formula	space group	system	measured	functional	computed band-gap energy [eV]
cubic Ta3 Zr1	#225	-	-	HSE06 hybrid DFT	0.00
alpha-Si3N4	P31c	+5.4% shear strain between [0001] and [11-20]	unstrained Si3N4 (P31c): optical gap 5.6 eV (powder, diffuse reflectance edge)	DD-r2SCANH	7.02
tetragonal CH4N2Se	#113	-	-	HSE06+D3	4.50
Sc5TiZn6	Immm	-	-	r2SCAN meta-GGA	0.00
orthorhombic Ge6 Mo1 Ti2	#21	-0.5% equibiaxial strain in (001)	-	r2SCAN+SOC	0.00
monoclinic ordered La2Si0.5Ge0.5Br2	#10	-	-	HSE06+D3	0.72
monoclinic Re1 Se3 Te1 V1	#6	-2% equibiaxial strain in (001)	-	rev-vdW-DF2	0.00
cubic Cu1 Pt7	#225	5 GPa	-	HSE12	0.00
monoclinic S3 W2	#11	+1% equibiaxial strain in (001)	-	DFT (PBEsol)	0.00
PtCoO2 delafossite	-	-	band gap 0 eV (delafossite 3R, metallic, no gap)	SOGGA11	0.00
tetragonal Al5 Nb1 Pt1 Ru5	#119	-	-	HSEsol+SOC	0.00
orthorhombic Al1 Na1 O6 Zr2	#25	-	-	HSE06@PBE	3.99
trigonal Cu5 Ni1 Ru2	#156	-	-	HSE06 hybrid DFT	0.00
rhombohedral Bi1 Nb1 O6 Sn2	#146	-	-	DFT-LDA	1.81
hexagonal Co1 Fe1 Ni2 Pt2	#187	-	-	DFT (PBEsol)	0.00
Pt2Mo-type VNi2	Immm	+3.6% biaxial strain in the (001) plane	-	HSE06 hybrid DFT	0.00